1. Sn<sub>3</sub>InRh in #12: DFT (r2SCAN) shear modulus G 33.4 GPa, elastic modulus (E) 87.6 GPa, lateral contraction ratio ν 0.31, crystal density 8.07 g/cm3, hydrostatic bulk modulus 77.9 GPa, elastic anisotropy index Aᵁ 0.50
2. NASICON-type AgHf<sub>2</sub>P<sub>3</sub>O<sub>12</sub>: DFT (r2SCAN) shear modulus G 50.1 GPa, elastic modulus (E) 132 GPa, lateral contraction ratio ν 0.32, crystal density 4.87 g/cm3, hydrostatic bulk modulus 123 GPa, elastic anisotropy index Aᵁ 0.30
3. BaPbF6 in R-3: DFT (r2SCAN) shear modulus G 23.9 GPa, elastic modulus (E) 60.3 GPa, lateral contraction ratio ν 0.26, crystal density 6.32 g/cm3, hydrostatic bulk modulus 42.1 GPa, elastic anisotropy index Aᵁ 1.3
4. PaF5 in I4/m: r2SCAN+rVV10 shear modulus G 16.5 GPa, elastic modulus (E) 42.0 GPa, lateral contraction ratio ν 0.27, crystal density 6.00 g/cm3, hydrostatic bulk modulus 23.8 GPa, elastic anisotropy index Aᵁ 16; vs lab value: PaF5 (tetragonal, I-42d): density 6.28 g/cm³
5. Ga<sub>2</sub>PdMg<sub>6</sub> in #189: DFT (r2SCAN) shear modulus G 29.4 GPa, elastic modulus (E) 74.9 GPa, lateral contraction ratio ν 0.27, crystal density 3.79 g/cm3, hydrostatic bulk modulus 53.5 GPa, elastic anisotropy index Aᵁ 0.76
6. Al<sub>2</sub>VTi in #139: DFT (r2SCAN) shear modulus G 65.8 GPa, elastic modulus (E) 166 GPa, lateral contraction ratio ν 0.26, crystal density 4.15 g/cm3, hydrostatic bulk modulus 115 GPa, elastic anisotropy index Aᵁ 4.6
7. Y<sub>2</sub>N in #164: r2SCAN+rVV10 shear modulus G 42.0 GPa, elastic modulus (E) 108 GPa, lateral contraction ratio ν 0.29, crystal density 5.07 g/cm3, hydrostatic bulk modulus 83.4 GPa, elastic anisotropy index Aᵁ 3.1
8. Ni<sub>2</sub>Lu<sub>7</sub>Te<sub>2</sub> in #44: DFT (r2SCAN) shear modulus G 36.7 GPa, elastic modulus (E) 93.5 GPa, lateral contraction ratio ν 0.27, crystal density 9.91 g/cm3, hydrostatic bulk modulus 68.5 GPa, elastic anisotropy index Aᵁ 0.21
9. cubic cesium hexabromostannate: r2SCAN+rVV10 shear modulus G 8.5 GPa, elastic modulus (E) 21.5 GPa, lateral contraction ratio ν 0.26, crystal density 4.58 g/cm3, hydrostatic bulk modulus 15.2 GPa, elastic anisotropy index Aᵁ 0.65; vs lab value: bulk modulus 11 GPa (powder, synchrotron X-ray diffraction to 20 GPa)
10. Pb<sub>2</sub>GeS<sub>4</sub> in #14: r2SCAN+rVV10 shear modulus G 12.6 GPa, elastic modulus (E) 32.9 GPa, lateral contraction ratio ν 0.31, crystal density 5.72 g/cm3, hydrostatic bulk modulus 25.4 GPa, elastic anisotropy index Aᵁ 2.3
11. BaAg2SnSe3S in P1: r2SCAN+rVV10 shear modulus G 15.5 GPa, elastic modulus (E) 40.8 GPa, lateral contraction ratio ν 0.32, crystal density 5.69 g/cm3, hydrostatic bulk modulus 35.3 GPa, elastic anisotropy index Aᵁ 0.57
12. Nb6VAl in Pm-3: DFT (r2SCAN) shear modulus G 66.7 GPa, elastic modulus (E) 177 GPa, lateral contraction ratio ν 0.32, crystal density 7.61 g/cm3, hydrostatic bulk modulus 168 GPa, elastic anisotropy index Aᵁ 0.13
13. Al<sub>4</sub>GaBa<sub>2</sub>Si<sub>3</sub> in #115: DFT (r2SCAN) shear modulus G 34.9 GPa, elastic modulus (E) 87.7 GPa, lateral contraction ratio ν 0.26, crystal density 4.02 g/cm3, hydrostatic bulk modulus 60.3 GPa, elastic anisotropy index Aᵁ 0.76
14. Mg<sub>4</sub>YCa<sub>3</sub> in #123: DFT (r2SCAN) shear modulus G 18.5 GPa, elastic modulus (E) 46.1 GPa, lateral contraction ratio ν 0.25, crystal density 2.10 g/cm3, hydrostatic bulk modulus 30.1 GPa, elastic anisotropy index Aᵁ 2.6
15. boron thiophosphate in #23: r2SCAN+rVV10 shear modulus G 9.7 GPa, elastic modulus (E) 25.0 GPa, lateral contraction ratio ν 0.29, crystal density 2.17 g/cm3, hydrostatic bulk modulus 12.8 GPa, elastic anisotropy index Aᵁ 28; vs lab value: density 1.98 g/cm³ (α, orthorhombic, experimental, not X-ray)
16. Rh<sub>9</sub>Sr<sub>2</sub>B<sub>6</sub> in #191: DFT (r2SCAN) shear modulus G 97.0 GPa, elastic modulus (E) 250 GPa, lateral contraction ratio ν 0.29, crystal density 8.23 g/cm3, hydrostatic bulk modulus 194 GPa, elastic anisotropy index Aᵁ 0.15
17. Al<sub>3</sub>CuMg<sub>3</sub>Si<sub>2</sub> in #189: DFT (r2SCAN) shear modulus G 52.7 GPa, elastic modulus (E) 130 GPa, lateral contraction ratio ν 0.24, crystal density 3.00 g/cm3, hydrostatic bulk modulus 82.9 GPa, elastic anisotropy index Aᵁ 0.05
18. Pd2Te3 in R-3m: r2SCAN+rVV10 shear modulus G 28.2 GPa, elastic modulus (E) 74.1 GPa, lateral contraction ratio ν 0.31, crystal density 8.39 g/cm3, hydrostatic bulk modulus 62.8 GPa, elastic anisotropy index Aᵁ 1.4
19. SrAsF5 in Pbcm: DFT (r2SCAN) shear modulus G 21.3 GPa, elastic modulus (E) 54.4 GPa, lateral contraction ratio ν 0.28, crystal density 4.12 g/cm3, hydrostatic bulk modulus 40.7 GPa, elastic anisotropy index Aᵁ 0.69
20. MnBa<sub>2</sub>O<sub>3</sub> in #15: r2SCAN+U shear modulus G 35.9 GPa, elastic modulus (E) 93.0 GPa, lateral contraction ratio ν 0.29, crystal density 5.86 g/cm3, hydrostatic bulk modulus 71.6 GPa, elastic anisotropy index Aᵁ 0.48
21. TaRhPt in Imm2: DFT (r2SCAN) shear modulus G 90.4 GPa, elastic modulus (E) 243 GPa, lateral contraction ratio ν 0.35, crystal density 17.2 g/cm3, hydrostatic bulk modulus 258 GPa, elastic anisotropy index Aᵁ 1.6
22. Ba6Pt2Ag in R3: DFT (r2SCAN) shear modulus G 8.3 GPa, elastic modulus (E) 21.4 GPa, lateral contraction ratio ν 0.29, crystal density 5.21 g/cm3, hydrostatic bulk modulus 16.6 GPa, elastic anisotropy index Aᵁ 0.25
23. NaCs<sub>2</sub>As in #194: r2SCAN+rVV10 shear modulus G 8.3 GPa, elastic modulus (E) 20.9 GPa, lateral contraction ratio ν 0.26, crystal density 3.87 g/cm3, hydrostatic bulk modulus 13.7 GPa, elastic anisotropy index Aᵁ 0.73
24. Sr2Zn4InAl3 in P-4m2: DFT (r2SCAN) shear modulus G 34.5 GPa, elastic modulus (E) 86.2 GPa, lateral contraction ratio ν 0.25, crystal density 4.90 g/cm3, hydrostatic bulk modulus 56.9 GPa, elastic anisotropy index Aᵁ 0.18